Simulation summary

Ga8PtY2 (P4/mmm), neutral interstitial C (C_i), 44-atom host supercell | HISS | density of states within about 0.4 eV of the Fermi energy: 0.255 states/eV per atom
Ga4P2SbAs (Pm) | DFT-PBEsol | formation energy: -0.26 eV per atom
InAgTi(11-20) surface (P63/mmc), film thickness 9.3 Å | HSE12s (remark: doubtful: it includes the strain energy of another functional's geometry) | surface energy per unit area: 1.22 J/m²
Ti2InN, (11-20) film, about 9 Å thick (on the ordered crystal's own axes) | MS1 | work function Φ: 3.60 eV
V2Al2O7(001) surface (C2/c), film thickness 4.8 Å | LDA+U (remark: doubtful: it includes the strain energy of another functional's geometry) | surface energy per unit area: 1.62 J/m²
ZnCr4V5(101) surface (P4/mmm), film thickness 8.6 Å | DFT-HSE06 | work function Φ: 3.70 eV
monoclinic gallium(III) sulfide (Cc) | DFT-r2SCAN | unit-cell parameter a: 11.23 Å | lattice parameter b: 6.449 Å | cell parameter along the c axis: 7.055 Å | cell angle beta (conventional cell): 121.1 °; vs measured: a = 11.127, b = 6.412, c = 7.038 Å (monoclinic alpha'-Ga2S3, 300 K, powder XRD, on the paper's own axes)
Sr2Al7Si (P-4m2) | DFT (LDA) | density of states within about 0.4 eV of the Fermi energy: 0.321 states/eV per atom
alpha-sodium monouranate(100) surface, film thickness 11.4 Å | MACE-MPA-0 (machine-learned potential) | surface energy per unit area: 0.55 J/m²
TiHf2S2Se4 (P-3m1), vanadium-on-Hf substitution, substituted fraction x = 1/8 | DFT-r2SCAN | density of states within about 0.4 eV of the Fermi energy: 0.259 states/eV per atom | spin polarization around the Fermi energy: 26.53 % | total spin moment per cell: 1.232 Bohr magnetons | largest on-site spin moment: 1.511 Bohr magnetons
UYO4 (I41/amd), Pa-on-U substitution (Pa_U), substituted fraction x = 1/4 | DFT-PBEsol | substitution energy: -1.66 eV
CaMoO4 (I41/amd), (110) surface, 5.2 Å film | r2SCAN+rVV10 | surface energy per unit area: 0.69 J/m²
Hf3Pt2PdZnIn2 (Amm2) | DFT-HSE06 | density of states within about 0.2 eV of the Fermi energy: 0.202 states/eV per atom
MoW2ZrN2(110) surface (P4mm), film thickness 8.5 Å | optPBE-vdW | density of states within about 0.2 eV of the Fermi energy: 0.689 states/eV per atom
HfMoGe (Pnma), (001) surface, 16.5 Å film | optB86b-vdW | density of states within about 0.2 eV of the Fermi energy: 0.524 states/eV per atom
UAsS (P4/nmm) | HISS | total magnetic moment per atom: 0.89 μB per atom; vs measured: saturation moment per atom = 0.39 μB (4.2 K, spontaneous moment from easy-axis magnetisation)
TaNbRu6 (I4/mmm), Pb substituting for Ta, 1 in 4 | DFT-r2SCAN | density of states within about 0.4 eV of the Fermi energy: 1.085 states/eV per atom
In2Te (P-3m1), neutral In self-interstitial (In_i), 54-atom host supercell | DFT-PBEsol (remark: doubtful) | density of states within about 0.4 eV of the Fermi energy: 0.371 states/eV per atom
CoRuZrSc(110) surface (P4mm), film thickness 6.7 Å | DFT-HSE06 (remark: doubtful) | largest on-site spin moment: 1.682 Bohr magnetons
NiMnCa3O6 (R-3c), neutral Ni antisite on the Mn site (Ni_Mn), 44-atom host supercell | DFT-PBEsol (remark: not the ground state) | calculated max. energy gap near EF: 0.747 eV | calculated HOMO-LUMO gap: 0.747 eV
Cu2BaS2(001) surface (Pnma), film thickness 20.4 Å | r2SCAN+D4 (remark: doubtful: it includes the strain energy of another functional's geometry) | surface energy per unit area: 0.83 J/m²
Al3Ir4Fe (P4/mmm) | DFT-r2SCAN | density of states within about 0.4 eV of the Fermi energy: 0.476 states/eV per atom | spin polarization around the Fermi energy: -42.04 % | largest on-site spin moment: 3.446 Bohr magnetons
Al4Cr (I4/m) | SevenNet-l3i5 (machine-learned potential) (remark: doubtful: it relaxed to a cell whose proportions differ from the given one's by over 8%) | formation energy: -0.17 eV per atom; vs measured: Al4Cr (ε): formation enthalpy = -85.9 kJ/mol, or -0.178 eV/atom
ordered AlP0.25As0.75(11-20) surface (P3m1), film thickness 6.0 Å | SCAN+rVV10 (remark: doubtful: it includes the strain energy of another functional's geometry) | surface energy per unit area: 0.97 J/m²